DFT results

* Pd2SbTe3 (space group P-3m1): PET-OMat-S (machine-learned potential) formation energy -0.33 eV per atom
* Cu2Ir (space group Cmcm, #63): DFT-PBEsol density 14.22 g/cm³, mean distance to the nearest neighbour 2.551 Å, lattice constant a 2.551 Å, lattice constant c 4.321 Å, mean distance from the Cu site to its 12 nearest neighbours 2.600 Å
* Ni6Al5Ga (space group Cmmm, #65): hybrid DFT (HSE06) volume 11.8 Å³ per atom
* ThSi2-type YSi2, +2.4% (001) biaxial strain: DFT-PBEsol density of states within about 0.2 eV of the Fermi level 0.467 states/eV per atom, energy relative to the unstrained cell 5.323 meV/atom, mean in-plane stress, positive in tension 1.659 GPa
* CrNi6Sb (space group P4/mmm), +1.6% uniaxial strain along [110], other dimensions held: DFT (r2SCAN) density of states within about 0.2 eV of the Fermi level 0.952 states/eV per atom, spin polarisation near the Fermi level 35.00 %, largest spin moment on one atom 2.650 μB
* Sc4PtNi2Sn (space group R-3m): HSEsol bulk modulus 117 GPa
* TiMo2Si3C6 (space group P3m1, #156): rSCAN (remark: doubtful: it includes the strain energy of another functional's geometry) formation energy -0.03 eV per atom
* hexagonal diamond Si (space group P63/mmc), -2.4% biaxial strain in the (11-20) plane: Stillinger-Weber (force field) volume 19.5 Å³ per atom; vs experiment: unstrained Si (Fd-3m): volume 20.02 Å³/atom (300 K, diffraction)
* HgZn4SeTe4 (space group Cm, #8), under 4.5 GPa pressure: DFT-PBEsol volume 25.9 Å³ per atom
* Ga4PAsSb2 (space group Amm2, #38), under 0.5 GPa pressure: r2SCAN+rVV10 onset of strong absorption (10 per μm) 1.779 eV, reflectance at 589 nm 38.96 %, refractive index at 589 nm 4.139, extinction coefficient at 589 nm 0.844, refractive index at 193 nm 1.119, extinction coefficient at 193 nm 2.552
* ScSbS (space group P4/nmm, #129), same cell size and shape as ScAsS: hybrid DFT (HSE06) calculated band gap 0.00 eV
* C2N4O4S3 (space group C2/c, #15), under 4.5 GPa pressure: DSH calculated smallest direct gap 3.280 eV
* chalcopyrite-type ZnSiP2, -0.8% (110) biaxial strain: evGW0@r2SCAN calculated smallest direct gap 1.970 eV; vs experiment: unstrained ZnSiP2 (I-42d): smallest direct gap 3.03 eV (80 K, thermoreflection)
* Sr2AsBr (space group R-3m): DFT-PBEsol volume 31.9 Å³ per atom
* Pb2Hg4SSe5 (space group P3m1, #156): hybrid DFT (HSE06) calculated smallest direct gap 0.582 eV
* Sc5Bi4Se (space group I4/mmm, #139): DFT-PBEsol density of states within about 0.2 eV of the Fermi level 0.305 states/eV per atom